Simulation summary

With r2SCAN+D3(BJ), we obtain for zinc selenate (I4_1/a, no. 88) (-0.75% uniaxial strain along [100]) a calculated smallest direct gap of 3.122 eV. Calculations on C10H8N2 (P2_1/c, no. 14) (at 3 GPa) with non-SCC DFTB+LJ (tight binding) yield a calculated smallest direct gap of 3.977 eV. Calculations on AuCs5O2S (P4/mmm, no. 123) with DFT-HSE06 yield a calculated smallest direct gap of 2.379 eV and a median optical transition energy of 7.897 eV. Calculations on SnPb2S3 (Immm, no. 71) with DFT-HSE06 yield a calculated smallest direct gap of 0.368 eV. With DD-r2SCANH, we obtain for Al3N2As (Cmc2_1, no. 36) a calculated smallest direct gap of 3.371 eV. Calculations on CrLaSe3 (R-3, no. 148) with DFT-HSE06 yield a calculated smallest direct gap of 0.764 eV and a maximum spin magnetic moment on a single atom of 3.163 μB. With DSH, we obtain for C16H20S2 (P-1, no. 2) (at 1 GPa) a calculated smallest direct gap of 4.470 eV. Calculations on W2S3Se (R3m, no. 160) (-2.4% biaxial strain in the (0001) plane) with r2SCAN+rVV10 yield a calculated smallest direct gap of 2.187 eV. With DD-RSH-CAM, we obtain for CH5NO2 (Pc) (at 1 GPa) a calculated smallest direct gap of 9.954 eV. Calculations on C7BrF4N (Pna21) (at 4 GPa) with HSE06+D3 yield a calculated smallest direct gap of 3.956 eV and a harmonic average of the effective mass of holes over crystal directions of 2.088 mₑ. With HSE06+D3, we obtain for tetradymite Bi2Te2S (+2.25% shear strain between [1-100] and [0001]) a calculated smallest direct gap of 0.715 eV, an E_strain of 0.639 meV per atom and a σ_shear of 0.276 GPa. Measurements on unstrained Bi2Te2S (R-3m) find a band gap of 0.22 eV (polycrystal, from the Seebeck coefficient against temperature). With DD-r2SCANH, we obtain for carbon disulphide (Cmce, no. 64) (at 1 GPa) a calculated smallest direct gap of 4.950 eV and a median optical transition energy of 6.455 eV. With r2SCAN0, we obtain for C2H12F6N6Ti (C2/m) (-1.2% biaxial strain in the (001) plane) a calculated smallest direct gap of 5.436 eV. With B1WC, we obtain for Ga2Al3P2As3 (Cm, no. 8) a calculated smallest direct gap of 2.604 eV. Calculations on ThLi2N2 (P-3m1, no. 164) with DFT-PBEsol yield a calculated smallest direct gap of 2.247 eV. Calculations on hexagonal diamond elemental silicon (P6_3/mmc, no. 194) (+2.25% shear strain between [0001] and [1-100]) with DFT-HSE06 yield a calculated smallest direct gap of 1.658 eV, a harmonic average of the effective mass of holes over crystal directions of 0.258 mₑ, an E_strain of 1.716 meV per atom and a σ_shear of 1.215 GPa. As measured, unstrained Si (Fd-3m) has a smallest direct gap of 3.5 eV (single crystal, approximate) and a hole mass of 0.49 m_e (300 K).